First-principles data

Q: What does PET-OMat-S (machine-learned potential) give for Mg<sub>2</sub>HfAu<sub>2</sub>Ga<sub>2</sub> (R-3m, rhombohedral)?
A: The cell volume per atom is 19 Å³ per atom.

Q: What does MACE-MPA-0 (machine-learned potential) give for Zr3Ti3Ga2 (P-6m2)?
A: The cell volume per atom is 18 Å³ per atom.

Q: What does r2SCAN+D3(BJ) give for SnMo<sub>2</sub>S<sub>3</sub>Se<sub>3</sub> (P3m1, trigonal)?
A: The cell volume per atom is 21 Å³ per atom.

Task: estimate the DFT-PBEsol result for Zr2PdSi2 (Immm).
Answer: cell volume per atom 17 Å³ per atom

Q: What does DFT (LDA) give for FeIr3 (Pm-3m) (remark: not the ground state; doubtful)?
A: The cell volume per atom is 13 Å³ per atom.

Q: What does DFT-PBEsol give for LaZrSbO<sub>6</sub> (P312, trigonal)?
A: The cell volume per atom is 14 Å³ per atom.

Q: What does optB88-vdW give for Rb<sub>2</sub>Sc<sub>2</sub>Bi<sub>2</sub>Se (I4/mmm, tetragonal)?
A: The cell volume per atom is 35 Å³ per atom.

Q: What does DFT-r2SCAN give for MgCd<sub>2</sub>Sn<sub>2</sub>Te<sub>5</sub> (R-3m, rhombohedral)?
A: The cell volume per atom is 29 Å³ per atom.

Task: estimate the DFT (LDA) result for 18R-zinc sulphide (R3m, rhombohedral).
Answer: cell volume per atom 19 Å³ per atom
Experiment gives ZnS (16-layer polytype, P63mc) a volume of 19.78 Å³/atom (diffraction).

Task: estimate the DFT-PBEsol result for copper selenophosphate (Cu<sub>3</sub>PSe<sub>4</sub>) (I-42m, tetragonal).
Answer: cell volume per atom 20 Å³ per atom
When Cu3PSe4 (Pmn21) is measured, the volume is 20.39 Å³/atom (diffraction).

Task: estimate the WC result for Rb2TlAuH6 (Fm-3m).
Answer: cell volume per atom 15 Å³ per atom

Task: estimate the DFT-r2SCAN result for CaO8P2Ti (C2/m) (under biaxial strain of +1.2% in the (100) plane).
Answer: cell volume per atom 12 Å³ per atom